Computed values

- spinel ZnCo2S4: GGA-PBE magnetic moment 0.00 μB/atom
- Tl4SnSe2S2 (No. 2): r²SCAN volume 31.3 Å³/atom
- Rb2CuVS4 (No. 22): r²SCAN+rVV10 bulk modulus 25 GPa
- MgZr2N2Cl4 (No. 164): r²SCAN+rVV10 volume 18.9 Å³/atom
- VSe (vanadium monoselenide) (No. 194): r²SCAN formation energy -1.06 eV/atom
- CaSnS2 (No. 129): HSE calculated band gap 0.75 eV
- W2Ni2OsSi (Cmcm): r²SCAN magnetic moment 0.00 μB/atom
- LuFeO3 (No. 63): r²SCANh volume 10.6 Å³/atom [experiment: LuFeO3 (Pnma): volume 10.94 Å³/atom (diffraction)]